First-principles data

Crystal & Space group & System & Functional & Remark & Result & experimental value \\
\hline
Ra$_{2}$LaNbO$_{6}$ & C2/m & - & r2SCAN & - & net magnetic moment μ 0.0 μB/atom & - \\
SiNCl & Pmmn & - & r2SCAN+D4 & - & total (electronic + ionic) dielectric constant 6 & - \\
cotunnite-type SrH2 & Pnma & - & r2SCAN+rVV10 & - & mean refractive index change per unit pressure 7.75 10⁻³ per GPa; highest photoelastic stress coefficient 4.14 per TPa; largest longitudinal-mode acousto-optic figure of merit 2.77 10⁻¹⁵ s³/kg; maximum Brillouin figure of merit n⁷p²/(ρv) 113 10⁻⁹ m² s/kg & - \\
HfW$_{3}$O$_{8}$ & P3m1 & - & HSE06 & - & enthalpy of formation -2.3 eV/atom & - \\
Ge$_{2}$HI & P3m1 & - & r2SCAN+rVV10 & - & net magnetic moment μ 0.0 μB/atom & - \\
PbGe$_{4}$Se$_{5}$ & R3m & - & r2SCAN+rVV10 & - & theoretical density 6.18 g cm⁻³; formation energy with respect to competing phases 67 meV/atom; cohesive energy 3.55 eV/atom & - \\
NiAs-type BaO & - & - & r2SCAN & - & atomic volume 21 Å³ per atom & - \\
Pt$_{3}$Al$_{5}$Si & Imm2 & - & PBEsol & - & atomic volume 17 Å³ per atom & - \\
OsBe4Si & P-6m2 & - & r2SCAN & - & enthalpy of formation -0.2 eV/atom & - \\
KTa$_{2}$O$_{5}$ & Cmmm & - & r2SCAN+rVV10 & - & width of the transparency window above the lowest plasmon 2.08 eV; hyperbolic bandwidth 0.87 eV; metric chroma (C*) 41; CIELAB lightness 54; a* (redness/greenness) 19; yellowness (b*) 37 & - \\
KAsTe$_{2}$ & R-3m & - & r2SCAN+rVV10 & - & enthalpy of formation -0.5 eV/atom & - \\
MgPtSn & F-43m & wavelength: 633, thickness: 10 & PBE & - & minimum plasma frequency over polarization directions 7.01 eV; width of the transparency window above the lowest plasmon 0.00 eV; R at 633 nm 82 %; −ε′/ε″ (633 nm) 2.66; CIELAB lightness 84; a* (redness/greenness) 6 & - \\
NdTaO4 & P21/c & - & r2SCAN & - & total (electronic + ionic) dielectric constant 40 & NdTaO4 (M-type fergusonite, I2/a, C2/c): static permittivity = 18.7 (ceramic, 300 K, infrared reflectivity fit) \\
Sr(SCN)2 & C2/c & - & r2SCAN & - & calculated minimum vertical gap between the valence and conduction bands 3.65 eV & - \\
K2SrP6 & P6/mmm & - & r2SCAN+rVV10 with independent particles and HSE06's gap, at long wavelengths & - & independent-particle birefringence Δn in the long-wavelength limit 0.578; long-wavelength refractive index (IPA) 2.52 & - \\
Al3B4 & Immm & - & r2SCAN & - & enthalpy of formation 0.1 eV/atom & - \\
Ba$_{2}$TiO$_{4}$ & P2$_{1}$/c & temperature: 300 & Boltzmann equation in PET-MAD, on a structure that the potential relaxed and DFT didn't & - & average lattice thermal conductivity at 300 K from the Boltzmann transport equation with a machine-learned potential 1.20 W/m-K; lattice thermal conductivity (LTC) along the highest-LTC direction, MLFF-based BTE, 300 K 1.43 W/m-K; min. principal κ$_{L}$ (300 K, BTE, MLIP) 1.05 W/m-K; κ$_{ph}$ anisotropy ratio (max/min, 300 K, MLFF + BTE) 1.36; mean lattice contribution to the thermal conductivity at 300 K with all elements monoisotopic (Boltzmann equation, machine-learnt potential) 1.20 W/m-K; phonon ⟨Γ/ω⟩ at 300 K (MLIP, BTE) 4.8 % & - \\
antifluorite Be$_{2}$C & - & - & LDA & - & net magnetic moment μ 0.0 μB/atom & - \\
Ba3TeO4Br2 & Amm2 & - & r2SCAN+rVV10 & - & atomic volume 24 Å³ per atom & - \\
KCu$_{2}$S$_{2}$ & C2/m & wavelength: 633, thickness: 10 & PBE & - & minimum plasma frequency over polarization directions 0.91 eV; width of the transparency window above the lowest plasmon 0.00 eV; R at 633 nm 12 %; −ε′/ε″ (633 nm) 0.00; CIELAB lightness 43; a* (redness/greenness) 0.00 & - \\
Cs4CaMg3F12 & R-3m & - & r2SCAN & - & ε$_{∞}$ 2.22; frequency of the softest optical mode at the Brillouin-zone center 63 cm^-1; highest zone-centre phonon wavenumber with the longitudinal-optical (LO) correction 550 cm^-1 & - \\
Ca$_{5}$P$_{8}$ & C2/m & - & evGW0 from r2SCAN & - & evGW0 direct band gap 2.34 eV & - \\
GaMo$_{3}$Te$_{3}$ & P6$_{3}$/m & - & r2SCAN & - & enthalpy of formation -0.2 eV/atom & - \\
LiPt$_{2}$Be & P4/mmm & - & r2SCAN & - & enthalpy of formation -0.7 eV/atom & - \\
BiBr$_{3}$ & P2$_{1}$/c & - & r2SCAN+rVV10 & - & net magnetic moment μ 0.0 μB/atom & - \\
P$_{4}$O$_{6}$S$_{4}$ & I-4c2 & - & HSE06 & - & calculated band gap E$_{g}$ 5.2 eV & - \\
antifluorite Mg$_{2}$Ge & - & - & an independent-particle absorption spectrum (r2SCAN, shifted to G0W0's gap) & on G0W0's gap & birefringence at a wavelength of 1064 nm 0.000; real refractive index (1064 nm) 3.74 & refractive index = 3.9 (at 550 nm, approximate value) \\
AsPO$_{4}$ & Cc & - & r2SCAN & - & total (electronic + ionic) dielectric constant 10 & - \\
Li2Ni2MoO5 & P-1 & - & r2SCAN+U & - & theoretical density 5.48 g cm⁻³; formation energy with respect to competing phases 47 meV/atom & - \\
ordered BSe$_{0.5}$S$_{0.5}$ & R-3m & - & r2SCAN & - & enthalpy of formation -0.3 eV/atom & - \\
K$_{2}$HfS$_{2}$F$_{2}$ & C2/c & - & r2SCAN+rVV10 & - & calculated band gap E$_{g}$ 3.1 eV & - \\
monoclinic Cs$_{3}$BiBr$_{6}$ & - & - & r2SCAN+rVV10 & - & enthalpy of formation -1.6 eV/atom & - \\